β1-NiZn was studied in PBEsol, where its lattice parameter a equals 2.668 angstrom, its unit cell dimension c equals 3.222 angstrom, its volumetric mass density equals 8.981 g cm⁻³ and its mean nearest-neighbor separation equals 2.481 angstrom. When it is measured, a = 2.747, c = 3.178 Å (tetragonally distorted CsCl type). Within PBEsol, Pd [Fm-3m] is found to have a lattice parameter a of 3.873 angstrom, a volumetric mass density of 12.17 g cm⁻³, a mean nearest-neighbor separation of 2.738 angstrom and an average distance between Pd and its 12 nearest neighbours of 2.738 angstrom. Measurements on it find a = 3.891 Å and a density of 12 g/cm³ (at STP). Within PBEsol, trigonal CaBe2P2 [P-3m1, #164] is found to have a lattice parameter a of 3.715 angstrom, a unit cell dimension c of 6.547 angstrom, a volumetric mass density of 2.548 g cm⁻³ and a mean nearest-neighbor separation of 2.349 angstrom. Experiment gives CaBe2P2 (P-3m1) a = 3.76, c = 6.641 Å (Guinier X-ray powder diffraction). orthorhombic TaW3 [Cmmm, #65] was studied in PBEsol, where its lattice parameter a equals 3.178 angstrom, its unit-cell edge length b equals 4.507 angstrom, its unit cell dimension c equals 8.986 angstrom, its volumetric mass density equals 18.90 g cm⁻³ and its mean nearest-neighbor separation equals 2.726 angstrom. Within PBEsol, ZB GaAs is found to have a lattice parameter a of 5.664 angstrom, a volumetric mass density of 5.287 g cm⁻³, a mean nearest-neighbor separation of 2.453 angstrom and an average distance between As and its 4 nearest neighbours of 2.453 angstrom. When it is measured, a = 5.653 Å (zincblende, 300 K) and the density is 5.316 g/cm³ (zincblende, 300 K). Within PBEsol, delafossite CuAlO2 [R-3m] is found to have a lattice parameter a of 2.851 angstrom, a unit cell dimension c of 16.93 angstrom, a volumetric mass density of 5.124 g cm⁻³, a mean nearest-neighbor separation of 1.869 angstrom and an average distance between Al and its 6 nearest neighbours of 1.908 angstrom. In the lab, it shows a = 2.857, c = 16.939 Å (delafossite) and a density of 5.104 g/cm³ (rhombohedral, X-ray). C54 TiSi2 (under uniaxial strain of -1.5% in the [010] direction) was studied in PBEsol, where its lattice parameter a equals 4.764 angstrom, its unit-cell edge length b equals 8.055 angstrom, its unit cell dimension c equals 8.513 angstrom, its volumetric mass density equals 4.231 g cm⁻³, its mean nearest-neighbor separation equals 2.523 angstrom and its minimum distance from Si to its nearest neighbors equals 2.516 angstrom. When TiSi2 (Fddd) is measured, a = 4.8, b = 8.27, c = 8.55 Å (quoted from Rosenkranz and Frommeyer, on the paper's own axes). When unstrained TiSi2 (orthorhombic, Fddd) is measured, the density is 4 g/cm³. Within PBEsol, delafossite AgInO2 (+1% isotropic strain within the (0001) plane) is found to have a lattice parameter a of 3.307 angstrom, a unit cell dimension c of 18.72 angstrom, a volumetric mass density of 7.153 g cm⁻³, a mean nearest-neighbor separation of 2.094 angstrom, a minimum distance from In to its nearest neighbors of 2.182 angstrom and a longest In bond length in the first coordination shell of 2.182 angstrom. In the lab, unstrained AgInO2 (R-3m) shows a = 3.277, c = 18.878 Å (diffraction).